DFT results

When tungsten(IV) sulfide (WS$_2$) [P-6m2] (+1.5% isotropic strain within the (0001) plane) is calculated with HSE06+D3, the ε$_⊥$ (normal to the (0001) plane) is -0.430 %. When molybdenum diphosphide (MoP$_2$) [Cmc2$_1$] (+0.75% uniaxial strain parallel to [100]) is calculated with PET-OMAD-S (machine-learned potential), the average volume per atom is 14.4 A^3/atom. When Ir$_3$CuAl$_4$ [P2/m] is calculated with GGA-PBEsol, the power reflection coefficient at 589 nm is 50.78 %, the 589 nm refractive index is 2.874, the extinction coefficient κ (λ = 589 nm) is 2.889, the 193 nm refractive index is 2.034 and the extinction coefficient κ (λ = 193 nm) is 2.017. We ran vdW-DF-cx on MgSnGeO$_5$ [C2/c] and found that its effective mass of electrons is 0.29 m0. We ran HSE on LuAg$_5$ [C2/m] and found that its ΔE$_f$ is -0.11 eV per atom. When RbN3 [R-3m] is calculated with MACE-MPA-0 (machine-learned potential), the elastic constant C$_{11}$ is 23.20 GPa, the elastic constant C$_{12}$ is 17.91 GPa, the elastic constant C$_{13}$ is 20.19 GPa, the elastic constant C$_{33}$ is 40.88 GPa and the elastic constant C$_{44}$ is 0.81 GPa. We ran SevenNet-l3i5 (machine-learned potential) on Nb$_2$CoIrNi$_8$ [P-4m2] and found that its average volume per atom is 12.2 A^3/atom. We ran r²SCAN on Li$_2$NbVS$_4$ [P-6m2] (remark: without LO-TO splitting) and found that its ω$_{max}$(Γ) is 466 1/cm. We ran rMS-RPBEl on HfZr4Ag [P4/mmm] and found that its ΔE$_f$ is -0.04 eV per atom. When Ti$_2$FeN [P6$_3$/mmc] is calculated with GGA-PBEsol, the crystal density is 6.088 g/cm³, the average nearest-neighbor distance is 2.187 Å, the cell length a is 2.898 Å, the cell parameter along the c axis is 12.42 Å and the ⟨d⟩ from the Ti site to its 3 NNs is 2.080 Å. In experiments on it, a = 3.007 Å (211 MAX phase, hexagonal, powder XRD). When ZrIrCuAl [P-43m] is calculated with WC (remark: doubtful: it includes the strain energy of another functional's geometry), the energy per atom referenced to the F-43m atomic arrangement is 63.83 meV/atom. When Hf2CN [C2/m] (at 4.5 GPa) is calculated with LAK, the mean density of states in a window of roughly ±0.2 eV centred on E$_F$ is 0.203 states/eV per atom. When HfSi$_3$Se$_8$ [C2/m] is calculated with TPSS (remark: doubtful: it includes the strain energy of another functional's geometry), the ΔE$_f$ is -0.37 eV per atom. When Pb3SSe2 [C2/c] is calculated with GGA-PBEsol, the average volume per atom is 27.4 A^3/atom. We ran GGA-PBEsol on copper(II) cyanamide (CuCN$_2$) [R-3m] (-4.5% axial strain along [0001] at fixed cross-section) and found that its mean density of states in a window of roughly ±0.2 eV centred on E$_F$ is 0.458 states/eV per atom, its mean magnitude of the group velocity on the Fermi surface is 4.123 10⁵ m/s, its energy relative to the unstrained structure is 26.73 meV/atom and its uniaxial stress σ (positive in tension) is -19.66 GPa. We ran MS2 on wurtzite gallium monoarsenide [P6$_3$mc] and found that its hole effective mass (harmonic mean over directions) is 0.135 m0. In experiments on GaAs (zincblende, F-43m), the hole mass is 0.45 m_e.